First-principles data

We ran LDA on Au3 Cu3 Pt2 in P2/m (remark: doubtful: it includes the strain energy of another functional's geometry) and found that its energy of formation is 0.00 eV per atom. We ran LDA on Cu2 F6 Mg1 in P-31m and found that its energy of formation is -2.46 eV per atom. When ScGe2SbTe5 in P3m1 is calculated with r²SCAN+rVV10, the energy of formation is -0.44 eV per atom. When C3 Hf5 Nb1 Ta1 in P3m1 is calculated with PBEsol, the energy of formation is -0.46 eV per atom. When Ag1 Al8 Pt3 Ru4 in I4/mmm is calculated with r²SCAN, the energy of formation is -0.86 eV per atom. We ran PBEsol on Co2 Cu1 Sn4 in C2/m and found that its energy of formation is 0.14 eV per atom. We ran HSE06 on Lu2GaSi2 in Immm (remark: doubtful: it includes the strain energy of another functional's geometry) and found that its energy of formation is -0.71 eV per atom. When Co1 Mg1 Sn2 in Cmcm is calculated with r²SCAN, the energy of formation is -0.02 eV per atom. We ran r²SCAN on Pt2 Sn3 in R-3c and found that its energy of formation is -0.46 eV per atom. When BeCd5S6 in P3m1 is calculated with HSE06, the energy of formation is -0.73 eV per atom. When Cl1 N1 in P-1 is calculated with PET-OMat-S (machine-learned potential) (remark: doubtful: it includes the strain energy of another functional's geometry), the energy of formation is -0.18 eV per atom. When Cd2 Pb1 Sn1 Te4 in Pmmm is calculated with HSE06 (remark: doubtful: it includes the strain energy of another functional's geometry), the energy of formation is -0.36 eV per atom. We ran WC on Pb2 Se1 Te1 in P4/mmm (remark: doubtful: it includes the strain energy of another functional's geometry) and found that its energy of formation is -0.41 eV per atom. We ran SOGGA on Cu2 Sb4 Sr3 Zn2 in P-3m1 and found that its energy of formation is -0.57 eV per atom. Measurements on UAs (Fm-3m) find a formation enthalpy of -234.3 kJ/mol (298.15 K, National Bureau of Standards selected thermochemical value). When rock-salt uranium arsenide is calculated with MACE-MPA-0 (machine-learned potential), the energy of formation is -0.69 eV per atom. We ran PBEsol on MgTiN2 in Pnma and found that its energy of formation is -1.43 eV per atom. We ran r²SCAN+rVV10 on Ge4SeS3 in P1 and found that its energy of formation is -0.23 eV per atom. We ran rVV10 on Pt1 Se1 in R-3m and found that its energy of formation is -0.25 eV per atom. When O6 Sn1 Sr1 Ti2 in R3 is calculated with r²SCAN, the energy of formation is -2.95 eV per atom. We ran LDA on Cd1 Mg1 Se2 in I-42d and found that its energy of formation is -0.89 eV per atom. We ran PET-OMat-S (machine-learned potential) on C2 Ge5 Sn1 in Pmm2 and found that its energy of formation is 0.44 eV per atom. We ran PET-OMat-S (machine-learned potential) on Hf2Zr2NbN5 in R-3m and found that its energy of formation is -1.66 eV per atom. When Fe2S3 (iron(III) sulfide) in R-3c is calculated with LDA (remark: doubtful: it includes the strain energy of another functional's geometry), the energy of formation is -0.74 eV per atom. When MgIn2GeN4 in Pmm2 is calculated with BLYP (remark: doubtful: it includes the strain energy of another functional's geometry), the energy of formation is 0.12 eV per atom.